With HSE06+BSE, we obtain for ZrGeO4 (Cmmm) (-1.5% uniaxial strain along [100]) a n_BSE(589 nm) of 2.139.
Calculations on wurtzite-derived zinc silicon nitride (under +1.8% shear between [001] and [100]) with HSE06+BSE yield a n_BSE(589 nm) of 2.300. When ZnSiN2 (Pna21) is measured, the refractive index is 2.179 (film, at 676.4 nm, in the basal plane, TE min guided mode, assumed to be n_x).
Calculations on RbK2TlBr4 (P2/m, no. 10) with HSE06+BSE yield a n_BSE(589 nm) of 2.012.
With HSE06+BSE, we obtain for Sr5MgS6 (C2/m, no. 12) (-2.4% [010] uniaxial strain) a n_BSE(589 nm) of 2.379.
Calculations on BaCdCO3F2 (P63/m, no. 176) (cell parameters taken from BaZnCO3F2) with HSE06+BSE yield a n_BSE(589 nm) of 1.802.
With HSE06+BSE, we obtain for Li2InBS4 (I-4, no. 82) a n_BSE(589 nm) of 2.474.
With HSE06+BSE, we obtain for zinc-blende AlP (F-43m) (+1.5% biaxial strain in the (111) plane) a n_BSE(589 nm) of 3.164. As measured, unstrained AlP (zincblende, F-43m) has a refractive index of 3 (298 K).
Calculations on InAl2BN4 (P-42m, no. 111) (under 5 GPa) with HSE06+BSE yield a n_BSE(589 nm) of 2.413.
With G0W0+BSE, we obtain for MgZn2WN4 (I-42m, no. 121) a n_BSE(589 nm) of 2.548.
With HSE06+BSE, we obtain for CaBi2ZrO6 (R-3, no. 148) a n_BSE(589 nm) of 2.497.
Calculations on Ga2AlN3 (P3m1, no. 156) (+3% strain along [0001], no Poisson relaxation) with HSE06+BSE yield a n_BSE(589 nm) of 2.369.
Calculations on Zn2InGa3O8 (R-3m, no. 166) with HSE06+BSE yield a n_BSE(589 nm) of 2.041.
Calculations on GaAl2N3 (I4/mmm, no. 139) (-2.4% biaxial strain in (001), no Poisson relaxation) with HSE06+BSE yield a n_BSE(589 nm) of 2.316. As measured, GaAl2N3 (alloy, P63mc) has a refractive index of 2.176 (film, in the basal plane, prism coupling at 632.8 nm).
With HSE06+BSE, we obtain for dicalcium stannate (Pbam, no. 55) (biaxially strained by +3% in the (001) plane) a n_BSE(589 nm) of 2.030.
With HSE06+BSE, we obtain for Ruddlesden-Popper dibarium stannate (biaxially strained by +1.6% in the (001) plane) a n_BSE(589 nm) of 2.145.
With HSE06+BSE, we obtain for MgZn3O4 (Cmmm) a n_BSE(589 nm) of 2.091.